r2SCAN meta-GGA predicts that cubic CoCrTi₂ (space group Fm3̄m) (remark: doubtful; without LO-TO splitting) has a highest zone-center phonon of 240 cm-1.

DFT (PBEsol) predicts that a tetragonal Ag₃Sc₂(110) slab (space group I4/mmm) (film 7.4 angstroms in thickness) has a work function of 3.95 eV.

HSE12s predicts that monoclinic wolframite NbScO₄ has a calculated band gap of 5.52 eV. As measured, NbScO4 (P2/c) has an optical gap of 4.8 eV (from a fit with excitons, not a Tauc plot, at room temperature, by diffuse reflectance, on a powder).

DFT (PBEsol) predicts that a neutral vacancy on the In sublattice in cubic In₂Ni₆C (space group Fm3̄m) (36-atom cell, chemical potentials of the pure elements) has a formation energy of 2.15 eV.

GAM predicts that the (110) surface of Ni2AgCu5 (space group Pmm2) (4.2 Å film) (remark: doubtful: it includes the strain energy of another functional's geometry) has a surface energy of 1.22 J/m2.

PBEsol+U gives a Cu dopant on a Ge site in cubic Mg₂GeO₄ (space group Fd3̄m) (Cu doping level: 25%) a net spin moment of the cell of 2.999 μB and a largest spin moment on one atom of 0.980 μB.

MACE-MPA-0+D3(BJ) (machine-learned potential) gives orthorhombic InAl₁₁P₂Sb₁₀ (space group Amm2) a volume of 27.6 Å³/atom.

HSEsol predicts that tetragonal Rh₄MnHf₅ (space group P4/mmm) has a calculated band gap of 0.00 eV.

MACE-MPA-0 (machine-learned potential) gives a neutral Ag-on-Au antisite (next to 3 Ag, 4 Au and 5 Zn) in triclinic Zn₄Ag₄Au₅ (space group P1̄) (26-atom cell, chemical potentials of the pure elements) a formation energy of 0.20 eV.

r2SCAN meta-GGA gives tetragonal GaRh₂CaSi (space group I4mm) a density of states within about 0.4 eV of the Fermi level of 0.378 states/eV per atom.

DFT (PBEsol) gives a tetragonal AlCuNi(110) slab (space group I4mm) (film 4.1 angstroms in thickness) a density of states within about 0.2 eV of the Fermi level of 0.544 states/eV per atom.

SevenNet-l3i5 (machine-learned potential) gives triclinic Au₃AgO₆ (space group P1) a volume of 14.0 Å³/atom.

HSE06 hybrid DFT predicts that a neutral Co-on-Zn antisite (site 2 of 4) in monoclinic Zn₁₂CoMg (space group C2/m) (28-atom cell, chemical potentials of the pure elements) (remark: doubtful: it includes the strain energy of another functional's geometry) has a formation energy of 0.51 eV.

DFT (PBEsol) predicts that monoclinic NiRuTaSi₃ (space group Cm) has a calculated band gap of 0.00 eV.

PBEsol+DMFT predicts that tetragonal Al₂PdMn (space group P4/mmm) has a largest lasting moment of a d shell in the paramagnet of 2.155 μB and a largest instantaneous moment of a d shell of 2.689 μB.

MACE-MPA-0 (machine-learned potential) predicts that orthorhombic NaRb₂As (space group Cmcm) has a volume of 37.3 Å³/atom.